Formula  Space group  System  Theory  Remark  Highest zone-center phonon [cm-1]  lab value
ordered Cd0.4Zn0.6Se  I-4m2  -  DFT (PBEsol)  without LO-TO splitting  227  -
Ni2In3  P-3m1  -0.8% uniaxial strain along [11-20]  MACE-MPA-0 (machine-learned potential)  without LO-TO splitting  190  -
ordered SnS0.6Se0.4  C2/m  -  DFT (PBEsol)  without LO-TO splitting  196  -
In4NP2Sb  P-4m2  -  SevenNet-l3i5 (machine-learned potential)  without LO-TO splitting  375  -
chalcopyrite CuGaS2  -  -  r2SCAN meta-GGA  without LO-TO splitting  361  highest zone-centre phonon = 372 cm⁻¹ (chalcopyrite, Raman spectroscopy)
15R-ZnS  -  -3% uniaxial strain along [1-100]  r2SCAN meta-GGA  without LO-TO splitting  345  unstrained ZnS (F-43m): highest zone-centre phonon = 278 cm⁻¹ (at 16 K, by Raman scattering)
MgLa2SiO6  C2/m  on the lattice of MgLa2TiO6  r2SCAN meta-GGA  without LO-TO splitting  675  -
ordered AlAs0.75Sb0.25  Pmm2  at 4.5 GPa  r2SCAN meta-GGA  without LO-TO splitting  401  -